Computed values

hexagonal ThRh2 (10-10) in P63/mmc, 4.0 Å film / r2SCAN meta-GGA / calculated band gap 0.0 eV
B3 AlSb (110), 11.0 Å film / DFT (PBE) / calculated band gap 0.6 eV [measured: bulk AlSb (F-43m): band gap 1.58 eV (indirect)]
Cs2AgInCl6 double perovskite / r2SCAN+D3(BJ) / calculated band gap 1.4 eV
cuprite (Cu2O), (111) face, 9.8 Å film / HSEsol / calculated band gap 1.9 eV [measured: bulk Cu2O (cuprite, Pn-3m): band gap 2.17 eV]
tetragonal PtCuAl4 (100) in I422, 9.1 Å film / WC / calculated band gap 0.0 eV
rhombohedral CdHfO3 (11-20) in R3c, 11.0 Å film / r2SCANh / calculated band gap 3.6 eV
MoO3 in Pm-3m / LAK / calculated band gap 0.3 eV [measured: MoO3 (orthorhombic alpha-MoO3, Pnma): band gap 3.2 eV]
Cs2PtBr6, (110) film, about 8 Å thick (on the ordered crystal's own axes) / HSE06@PBE / calculated band gap 2.7 eV
hexagonal La2NiSi3 (11-20) in P-6m2, 8.1 Å film / DFT (PBE) / calculated band gap 0.0 eV
tetragonal ZrO2 (100) in P42/nmc, 5.4 Å film / PBE0@PBE / calculated band gap 5.3 eV [measured: bulk ZrO2 (tetragonal, P42/nmc): band gap 5.8 eV]
orthorhombic W2SSe3 in Pmc21, sheet, 1 layer / HSE06@PBE / calculated band gap 2.1 eV
B1 LaSb (001), 13.1 Å film / r2SCAN+D4 / calculated band gap 0.0 eV [measured: bulk LaSb (NaCl type, Fm-3m): band gap 0 eV (a metal, no gap)]
rhombohedral CsSbF6 (11-20) in R-3, 11.3 Å film / r2SCAN meta-GGA / calculated band gap 6.2 eV
HfSSe in Cm, sheet, 1 layer / PBE0@PBE / calculated band gap 2.2 eV
monoclinic Cu2SnS3 (010), 11.4 Å film / DFT (PBEsol) (remark: doubtful: the gap is so narrow that the bands may be crossed or inverted) / calculated band gap 0.1 eV
rhombohedral BiSbTe3 in R3m / DFT-LDA (remark: doubtful: the gap is so narrow that the bands may be crossed or inverted) / calculated band gap 0.0 eV
delafossite AgAlO2 in R-3m / HSE06@PBE / calculated band gap 2.6 eV [measured: band gap 3.2 eV (3-layer polytype, powder, diffuse reflectance)]
monoclinic ZnCdP2O7 in C2 / PBE0 / calculated band gap 5.8 eV
trigonal BaPb2Zr2TiO9 in P3m1 / HSE06 hybrid DFT / calculated band gap 4.0 eV
Rb2PtI6 in Fm-3m / HSE06@PBE / calculated band gap 1.0 eV [measured: band gap 1.33 eV (powder)]
Mn3ZnF8 in P2/m / HSEsol / calculated band gap 3.6 eV
HgCdSe2, (11-20) film, about 9 Å thick / DFT (PBE) / calculated band gap 1.1 eV
4H-Ge (0001), 19.7 Å film, hydrogen-capped / HSEsol / calculated band gap 0.7 eV
ReRu in P-3m1, (10-10) surface, 9.5 Å film / DFT (PBE) / calculated band gap 0.0 eV
B1 InN / r2SCAN meta-GGA / calculated band gap 0.4 eV [measured: InN (P63mc): band gap 0.7 eV (300 K, direct)]
CoSi2, (111) film, about 9 Å thick / WC / calculated band gap 0.0 eV
rammelsbergite (NiAs2), (001) face, 8.9 Å film / WC / calculated band gap 0.0 eV [measured: bulk NiAs2 (β, rammelsbergite, marcasite type, Pnnm): band gap 0.05 eV (ceramic, thermal gap, approximate, from data at 400-500 K, resistivity vs temperature)]
rhombohedral TiSiC2 (11-20) in R3m, 4.8 Å film / HSE06 hybrid DFT / calculated band gap 0.8 eV
monoclinic Bi3SbTe6 in Cm, sheet, 3 layers / DFT-LDA / calculated band gap 0.4 eV
Al2TeS, sheet / HSEsol / calculated band gap 1.8 eV
K3SbO4 in P2/c / DFT (PBEsol) / calculated band gap 2.0 eV
hexagonal NbS2 in P63mc, sheet, 1 layer / PBE+D3(BJ) / calculated band gap 0.0 eV [measured: bulk NbS2 (2H, P63/mmc): band gap 0 eV (a metal, no gap)]